First-principles data

According to HSE06, Al8 Ir2 V1 (Immm, orthorhombic) has a theoretical band gap E$_g$ of 0.0 eV.
At the HSEsol level, Ga1 N2 Y1 (P3m1, trigonal) shows a theoretical band gap E$_g$ of 2.0 eV.
According to HSE03, the (1 0 0) surface of ordered Sn$_{0.5}$Ge$_{0.5}$O$_2$ (Pmmm, orthorhombic) (7.6 Å film) has a theoretical band gap E$_g$ of 1.8 eV.
At the HSE03 level, the (1 0 0) surface of Hf1 S4 W1 (P2$_1$, monoclinic) (11.3 Å film) (remark: doubtful: the gap is so narrow that the bands may be crossed or inverted) shows a theoretical band gap E$_g$ of 0.1 eV.
According to r2SCAN, the (1 1 0) surface of Mg13 Mn1 (C2/m, monoclinic) (14.2 Å film) (remark: not the ground state) has a theoretical band gap E$_g$ of 0.0 eV.
At the HSE06 level, the (10-10) surface of In1 Pd4 Sc2 Zn1 (R-3m, rhombohedral) (5.2 Å film) shows a theoretical band gap E$_g$ of 0.0 eV.
At the HSE06 level, a (010) film of ScHf5C6 (about 10 Å thick ({110} on the underlying cubic axes), with Zr for the outermost Hf) shows a theoretical band gap E$_g$ of 0.0 eV.
According to HISS, Ag1 Au1 Ge2 La1 (I-4m2, tetragonal) has a theoretical band gap E$_g$ of 0.0 eV.
At the PBEsol level, the (11-20) surface of Cd1 S2 Se1 Zn2 (R3m, rhombohedral) (5.9 Å film) shows a theoretical band gap E$_g$ of 2.2 eV.
According to HSE06, Cu4InGaAl2S8 (Amm2) has a theoretical band gap E$_g$ of 2.0 eV.
At the HSE06 level, the (11-20) surface of In1 Sc1 Zn1 (P6$_3$mc, hexagonal) (8.9 Å film) shows a theoretical band gap E$_g$ of 0.0 eV.
At the BEEF-vdW level, the (10-10) surface of Mo1 Sb2 Y6 (P-62m, hexagonal) (14.0 Å film) shows a theoretical band gap E$_g$ of 0.0 eV.
According to PBEsol, N4 Nb2 Ta1 V1 (P-6m2, hexagonal) has a theoretical band gap E$_g$ of 0.0 eV.
According to HSE06, the (11-20) surface of B1 Ga1 N2 (P3m1, trigonal) (5.7 Å film) has a theoretical band gap E$_g$ of 3.2 eV.
According to r2SCAN, the (10-10) surface of Pd6Cu2Ge (P-62m) (6.3 Å film) has a theoretical band gap E$_g$ of 0.0 eV.
According to HSE06, the (1 0 0) surface of Ag1 Cl6 In1 Rb1 (C2, monoclinic) (10.4 Å film) has a theoretical band gap E$_g$ of 0.0 eV.
According to r²SCAN+rVV10, the (10-10) surface of C3 Nb4 V2 (P31m, trigonal) (18.2 Å film) has a theoretical band gap E$_g$ of 0.0 eV.
According to HSE06, Mo6 Ta1 (I4/mmm, tetragonal) has a theoretical band gap E$_g$ of 0.0 eV.
According to HSE12s, As2 S1 Sc3 (C2/m, monoclinic) has a theoretical band gap E$_g$ of 0.0 eV.
Experiment gives InGaS3 (P61) a band gap of 2.73 eV (imaging spectroscopic ellipsometry). According to r²SCAN+D3(BJ), InGaS3 (Cmc21) has a theoretical band gap E$_g$ of 2.3 eV.
At the HSEsol level, the (1 1 0) surface of Br5 In2 K3 (I4/mmm, tetragonal) (13.0 Å film) shows a theoretical band gap E$_g$ of 3.1 eV.
At the HSE06 level, a (110) film of Ga1 Mn1 Ni3 (about 8 Å thick (on the ordered crystal's own axes), with Au for the outermost Ni) shows a theoretical band gap E$_g$ of 0.0 eV.
At the HSE06 level, the (11-20) surface of Ba1 Fe1 O6 Os1 (P312, trigonal) (7.6 Å film) shows a theoretical band gap E$_g$ of 0.8 eV.
According to HSE06, Sc4TlIn3Se8 (R-3m) has a theoretical band gap E$_g$ of 0.6 eV.